First-principles data

Cs₂CdHgF₆ (Fm3̄m), point defect V_Cs⁰, pure-element reservoirs, 30-atom supercell by DFT-LDA (remark: doubtful: it includes the strain energy of another functional's geometry) -> formation energy 6.34 eV
γ-ZrH (P42/mmc), neutral Zr vacancy, 32-atom cell by r2SCAN meta-GGA -> D(E) averaged from about 0.4 eV below to about 0.4 eV above E_F 0.512 states/eV per atom
red copper oxide (Cu₂O) (Pn3̄m), point defect Fᵢ⁰, O-rich limit, 24-atom supercell by r²SCAN+D3(BJ) (remark: doubtful: it includes the strain energy of another functional's geometry) -> formation energy -2.09 eV
ordered In₀.₅Ga₀.₅Sb(112̄0) slab (P3m1), 8.9 Å slab by r2SCAN meta-GGA (remark: doubtful: it includes the strain energy of another functional's geometry) -> surface formation energy 0.39 J m⁻²
RuNiAgAl₂ (I4mm) by DFT (PBEsol) -> lattice constant a 2.978 Å, lattice constant c 15.14 Å, crystallographic density D_x 7.956 g/cm3, ⟨d_NN⟩ 2.535 Å, minimum interatomic distance 2.475 Å
TiCoGe (P31m), point defect Bᵢ⁰, pure-element reservoirs, 27-atom supercell by r2SCAN meta-GGA (remark: doubtful: it includes the strain energy of another functional's geometry) -> formation energy 1.24 eV
γ-indium(II) selenide, two-dimensional (2D) nanosheet, 1-layer slab by PBE+D3(BJ) -> electron affinity (EA) 4.37 eV; vs measured: InSe (layered, R3m): electron affinity 4.45 eV (few layers)
Fe₃Co (P4/mmm), point defect Pd_Co, doped with 25% palladium by DFT (PBE) -> lattice constant a 4.087 Å, lattice constant c 2.862 Å, mean distance between the dopant and its 8 nearest neighbours 2.565 Å, volume change per atom 3.294 %
Mg₂Cu₃Zn (R3̄m), point defect Cd_Zn, 1 out of 4 by DFT (PBE) (remark: doubtful) -> energy of substitution 0.61 eV
Ga3Al2PAs4 (R3m) by PBE+D3(BJ) -> harmonic average of the effective mass of holes over crystal directions 0.149 mₑ
γ-MoC (P-6m2), (11-20) surface, 10.2 Å film by LDA (VWN) -> calculated energy gap 0.00 eV; vs measured: bulk MoC (phase not stated): band gap 0 eV (a metal, no gap)
VPtSi(110) slab (F4̄3m), 10.3 Å slab by DFT (PBE) (remark: doubtful) -> net magnetization 0.20 μB per atom
antiferrodistortive strontium titanium trioxide(100) slab, 8.3 Å slab by r²SCAN+D3(BJ)-ATM -> electron affinity (EA) 3.58 eV; vs measured: SrTiO3 (perovskite, Pm-3m): electron affinity 4.1 eV
NbAsP (C2/m), point defect Nb_P⁰, cell size N_atoms = 36 by DFT (PBEsol) -> D(E) averaged from about 0.4 eV below to about 0.4 eV above E_F 0.241 states/eV per atom
ThTe2I2 (C2/m), sheet, 1 layer by rVV10 -> ΔE_f -1.09 eV atom⁻¹
CaSnO3 (R-3), (0001) surface, 20.3 Å film by MACE-MPA-0 (machine-learned potential) -> surface formation energy 0.88 J m⁻²
ordered In₀.₅Ga₀.₅S(100) slab (Pmn2₁), 5.7 Å slab by DFT (PBE) -> ionization potential 5.49 eV
AlCu (C2/m) by r2SCAN meta-GGA -> ΔE_f -0.13 eV atom⁻¹; vs measured: AlCu (η2, C2/m): formation enthalpy -39.9 kJ/mol
NbWSe4 (P-6m2), neutral W vacancy, 24-atom cell by r2SCAN meta-GGA (remark: doubtful) -> D(E) averaged from about 0.4 eV below to about 0.4 eV above E_F 0.714 states/eV per atom
ordered ZrS₁.₅Se₀.₅ (P3m1), point defect Se_S⁰ (site 2 of 3), cell size N_atoms = 24 by PBE+D3(BJ) -> D(E) averaged from about 0.4 eV below to about 0.4 eV above E_F 0.218 states/eV per atom
Mg₂Be₄P₃N(010) slab (Cm), 7.0 Å slab by DFT (PBEsol) -> ⟨d_NN⟩ 1.987 Å, extent of the slab's atomic coordinates along the surface normal 6.070 Å, minimum interatomic distance 1.656 Å
HfTiO4 (I-4m2), (100) surface, 7.8 Å film by HSE03 -> calculated energy gap 4.30 eV; vs measured: HfTiO4 (orthorhombic, Pbcn): optical gap 3.42 eV (film, annealed, indirect allowed transition, XPS Hf:Ti 0.38:0.62, optical absorption)
TiTaRu₂(110) slab (P4/mmm), 8.7 Å slab by r2SCAN meta-GGA -> surface formation energy 2.39 J m⁻²
ordered RuGe₀.₅Si₀.₅ (P2₁), point defect Rh_Ru (next to 3 Ge, 6 Ru and 4 Si), 1 out of 16 by DFT (PBE) -> energy of substitution -0.20 eV
ordered Al₀.₅In₀.₅N(112̄0) slab (R3m), 6.6 Å slab by DFT (PBEsol) -> electron affinity (EA) 4.33 eV
LaYAlGaO₆ (R3), point defect Ga_La⁰, pure-element reservoirs, 40-atom supercell by PET-OMat-S (machine-learned potential) -> formation energy 5.99 eV
NaCu₄O₄ (P3̄m1) by DFT (PBE) -> crystallographic density D_x 4.790 g/cm3, ⟨d_NN⟩ 1.974 Å, lattice constant a 3.231 Å, O–neighbour distance averaged over the 4 closest atoms 2.129 Å
WIrO₄ (P4̄2₁m) by DFT-LDA -> D(E) averaged from about 0.4 eV below to about 0.4 eV above E_F 0.462 states/eV per atom
InGaAl₂O₆ (R3), point defect V_Ga⁰, cell size N_atoms = 40 by DFT (PBEsol) -> net μ_spin per cell 3 μ_B, maximum spin magnetic moment on a single atom 0.261 μ_B
RuSi₂ (Fm3̄m) by MACE-MPA-0 (machine-learned potential) -> highest zone-center phonon frequency of the computed cell 330.4 cm⁻¹
ferroelectric lithium metatantalate, point defect Hg_Li, 1 out of 14 by DFT (PBE) -> net μ_spin per cell 1 μ_B, maximum spin magnetic moment on a single atom 0.198 μ_B
AsP₃ (Cm) by rSCAN (remark: doubtful: it includes the strain energy of another functional's geometry) -> enthalpy of mixing ΔH_mix with respect to pure Cmce phosphorus and Cmce arsenic 28.73 meV atom⁻¹